First-principles data

When PbSe (Fm-3m) is measured, the volume is 28.71 Å³/atom (diffraction). At the rev-vdW-DF2 level, PbSe (Cmcm) shows a mean atomic volume of 28.7 Å^3/atom. At the GFN1-xTB (tight binding) level, Ga3AlO6 (Cm, #8) (+1% uniaxial strain along [001]) shows a strain energy of 0.596 meV per atom and a uniaxial stress σ (positive in tension) of 1.735 GPa. According to DFT (PBEsol), CuCo2Ni (Pmm2, #25) (+2.25% shear strain between [100] and [001]) has a net magnetization of 1.00 μB/atom. At the rVV10 level, SnGe4SeTe4 (Cm, #8) (-3% biaxial strain in the (100) plane, other dimensions held) shows an average in-plane stress (tensile positive) of -2.788 GPa. According to DFT (r2SCAN), MgCdZn2Te4 (Cm, #8) (+0.75% biaxial strain in the (001) plane) has a computed band gap of 1.75 eV. At the DFT (PBEsol) level, CoCrO4 (Pnma) (+4.5% shear strain between [001] and [100]) shows an average nearest-neighbor distance ⟨d_NN⟩ of 1.706 Å, a shortest Cr nearest-neighbour distance of 1.639 Å and a distance from Cr to its farthest first-shell neighbor of 1.729 Å. According to DFT (r2SCAN), PdNi3Si4 (Amm2) has an electronic density of states near the Fermi level (within about 0.2 eV) of 0.254 states/eV per atom. At the PET-OMAD-S+D3(BJ) (machine-learned potential) level, MoSeTe (P-3m1, #164) (-3.6% biaxial strain in the (0001) plane) shows a lowest optical-branch frequency at the BZ center (negative for an imaginary mode) of 32.42 cm-1. According to DFT (r2SCAN), Cd5BeS3Se3 (P3m1, #156) has a computed smallest valence-to-conduction band gap at the same k-point of 1.103 eV. In the lab, unstrained TiC (face centered cubic, Fm-3m) shows a density of 4.92 g/cm³. According to DFT (PBEsol), rock salt titanium carbide (+1.5% biaxial strain in the (001) plane) has a theoretical density of 4.906 g/cm³, an average nearest-neighbor distance ⟨d_NN⟩ of 2.133 Å, a shortest C nearest-neighbour distance of 2.133 Å, a distance from C to its farthest first-shell neighbor of 2.179 Å and a perpendicular strain ε_⊥ along the (001) normal of -0.656 %. According to DFT (PBEsol), Ru2Co (P-62m, #189) has a theoretical density of 11.77 g/cm³, an average nearest-neighbor distance ⟨d_NN⟩ of 2.553 Å, a lattice parameter a of 4.541 Å, a lattice constant c of 4.126 Å and a ⟨d_NN⟩ (Co site, 12-fold coordination) of 2.584 Å. At the DFT (PBE) level, AlN (P63/mmc) (+1.5% uniaxial strain along [11-20]) shows a lowest optical-branch frequency at the BZ center (negative for an imaginary mode) of 154.6 cm-1. At the DFT (PBE) level, V3Pd5Pb2 (R-3m, #166) shows a formation energy per atom of -0.01 eV per atom. At the DFT (r2SCAN) level, TiTaSi2 (P4/mmm, #123) shows a C13 of 50.76 GPa, a C33 of 336.4 GPa, a C44 of 26.74 GPa, a Poisson's ratio (Voigt–Reuss–Hill average) of 0.328, a polycrystalline longitudinal sound velocity of 5.551 km/s and a speed of sound (shear waves, polycrystal) of 2.812 km/s. When MgF2 (P42/mnm) is measured, the optical gap is 11.8 eV (single crystal). At the GW (G₀W₀@PBE) level, fluorite-type magnesium fluoride shows a computed band gap of 10.23 eV. At the DFT (PBE) level, an atomically thin sheet of TaSnSe4 (+1% biaxial strain in its plane) shows an average nearest-neighbor distance ⟨d_NN⟩ of 2.638 Å, a vertical height h between the lowest and highest atoms of 3.097 Å, a shortest Se nearest-neighbour distance of 2.595 Å and a distance from Se to its farthest first-shell neighbor of 2.833 Å.